DFT results

Within DFT-PBEsol, orthorhombic HfPtAu7 (Imm2) is found to have a bulk modulus of 176 GPa.

Within DFT (r2SCAN), tetragonal PuSi3 (P4/mmm) is found to have an energy of formation of -0.35 eV/atom.

Within hybrid DFT (HSE06), orthorhombic MgIrRuMnC (Pmmm) (remark: not the ground state) is found to have a net moment of 0.83 μB/atom.

Within RPA@r²SCAN, tetragonal TaIrGe (P4/nmm) is found to have an energy relative to the F-43m order of 359.5 meV/atom.

Within hybrid DFT (HSE06), rhombohedral PbVF6 (R-3m) is found to have a calculated band gap of 3.05 eV.

cubic SiN2 (Pa-3) (biaxially strained by +2.4% in the (001) plane) was studied in hybrid DFT (HSE06), where its density equals 4.152 g/cm³, its mean distance to the nearest neighbour equals 1.601 Å, its shortest distance from N to its first shell of neighbours equals 1.465 Å, its longest distance from N to its first shell of neighbours equals 1.465 Å and its strain normal to the (001) plane equals -0.834 %.

Within DFT-PBEsol, monoclinic NbMoCr3C2 (Cm) (+2% [001] uniaxial strain, lateral dimensions fixed) is found to have an energy relative to the unstrained cell of 4.589 meV/atom and a uniaxial stress, positive in tension of 6.868 GPa.

In experiments on AsS (C2/c) at ambient pressure, the volume is 25.36 Å³/atom (diffraction). monoclinic AsS (C2/c) (at p = 1.5 GPa) was studied in rev-vdW-DF2, where its volume equals 22.8 Å³/atom.

Within AM05, monoclinic Ga2SSe2 (C2/m) (keeping the Sc2SSe2 lattice) is found to have a calculated smallest direct gap of 0.625 eV.

orthorhombic YZn3Al2 (Cmmm) was studied in PET-OMat-S (machine-learned potential), where its shear modulus (Hill average) equals 41.21 GPa, its Young's modulus (Hill average) equals 104.7 GPa, its Poisson's ratio (Hill average) equals 0.271, its longitudinal speed of sound in a polycrystal equals 4.996 km/s, its transverse speed of sound in a polycrystal equals 2.801 km/s and its elastic Debye temperature equals 355.1 K.

In the lab, unstrained Cu (Fm-3m) shows a volume of 11.50 Å³/atom (diffraction). fcc Cu ([001] axis strained uniaxially by +1.5%) was studied in PET-OMat-S (machine-learned potential), where its volume equals 11.8 Å³/atom.

monoclinic Ti2Ta2Nb2C3 (C2/m) was studied in DFT-PBEsol, where its density of states within about 0.2 eV of the Fermi level equals 0.482 states/eV per atom.

Within DFT (LDA), trigonal Cd2Mg2Se3Te (P3m1) is found to have a calculated band gap of 0.45 eV.

In experiments on Bi2O3 (P-421c), the band gap is 2.58 eV (β, tetragonal). tetragonal β-Bi2O3 was studied in HSEsol, where its calculated smallest direct gap equals 2.551 eV.

Within rSCAN, YFeO3 (R-3c) is found to have a density of states within about 0.2 eV of the Fermi level of 0.148 states/eV per atom, a spin polarisation near the Fermi level of -13.36 % and a largest spin moment on one atom of 4.140 μB.

Within PET-OMat-S (machine-learned potential), Zr2Co3NiSi4 (C222) (remark: without LO-TO splitting) is found to have a top optical phonon of 479 cm-1.

rhombohedral ZnGaAsS (R3m) ((0001) in-plane biaxial strain of +1.6%, no out-of-plane cell relaxation) was studied in hybrid DFT (HSE06), where its calculated band gap equals 1.71 eV.

orthorhombic ScGeTe4 (Cmc21) (at p = 1.5 GPa) was studied in vdW-DF3-opt2, where its calculated band gap equals 0.00 eV.

orthorhombic YInIr2O7 (Imma) was studied in hybrid DFT (HSE06), where its calculated band gap equals 0.00 eV.

Within LAK, K2MnS2 (Ibam) (+1.5% uniaxial strain along [100]) is found to have a net moment of 1.00 μB/atom.

Experiment gives HgS (phase not stated) a Debye temperature of 152 K (calorimetric, extrapolated to 0 K). Within rev-vdW-DF2, wurtzite HgS (P63mc) is found to have an elastic Debye temperature of 149.8 K.

orthorhombic Ti5Ga (Cmmm) was studied in PBEsol+SOC, where its density of states within about 0.2 eV of the Fermi level equals 1.251 states/eV per atom.

Na2MgHgF6 (R3) (R3 order with 77% unlike pairs) was studied in PET-MAD-S 1.6 (machine-learned potential), where its shear modulus (Hill average) equals 22.06 GPa, its Young's modulus (Hill average) equals 59.22 GPa, its elastic constant C11 equals 99.14 GPa, its elastic constant C12 equals 54.53 GPa, its elastic constant C13 equals 47.11 GPa and its elastic constant C33 equals 75.38 GPa.

tetragonal LaNiRhSn2 (P4/nmm) was studied in DFT (LDA) (remark: doubtful: it includes the strain energy of another functional's geometry), where its energy of formation equals -0.70 eV/atom.